T2-MgAl2C2 in P-3m1, #164 by HSE => calculated maximum gap around the Fermi energy 2.516 eV, calculated highest occupied to lowest unoccupied eigenvalue gap 2.516 eV
Bi2In2As3Br3, 2D slab by rVV10 => calculated maximum gap around the Fermi energy 0.445 eV, calculated highest occupied to lowest unoccupied eigenvalue gap 0.445 eV
B3 zinc oxide, aluminum dopant on a zinc site, site fraction 1/16 by PBE+D3(BJ) => calculated maximum gap around the Fermi energy 0.957 eV, calculated highest occupied to lowest unoccupied eigenvalue gap 0.000 eV; vs experiment: undoped ZnO (zinc blende, F-43m): band gap 3.27 eV
CdGa2GeN4 in I-4, #82, neutral germanium on the cadmium site, 32 atoms per supercell by PBE+D3(BJ) => calculated maximum gap around the Fermi energy 0.654 eV, calculated highest occupied to lowest unoccupied eigenvalue gap 0.000 eV
MgZn3O4 in I-42m by GGA-PBE => calculated maximum gap around the Fermi energy 1.282 eV, calculated highest occupied to lowest unoccupied eigenvalue gap 1.282 eV; vs experiment: MgZn3O4 (alloy, P63mc): band gap 3.83 eV (film, optical absorption)
In2GaAlS6 in R3, #146, scandium dopant on an indium site (site 1 of 2), site fraction 1/6 by PBE0 (remark: doubtful) => calculated maximum gap around the Fermi energy 3.044 eV, calculated highest occupied to lowest unoccupied eigenvalue gap 3.044 eV
ordered In0.5Al0.5N in P3m1, #156, neutral native nitrogen interstitial, 36 atoms per supercell by PBE0@PBE => calculated maximum gap around the Fermi energy 2.346 eV, calculated highest occupied to lowest unoccupied eigenvalue gap 2.346 eV, cell spin magnetic moment 1 Bohr magnetons, maximum local spin moment 0.154 Bohr magnetons; vs experiment: In0.5Al0.5N (alloy, wurtzite, P63mc): optical gap 2.56 eV (film, sputtered on sapphire, degenerate n-type 10^20-10^21 cm-3, Burstein-Moss shifted)
W2Mo2Se3Te5 in P3m1, Sb substituting for Te (site 4 of 5), 1 in 15 by r2SCAN+rVV10 => calculated maximum gap around the Fermi energy 0.266 eV, calculated highest occupied to lowest unoccupied eigenvalue gap 0.000 eV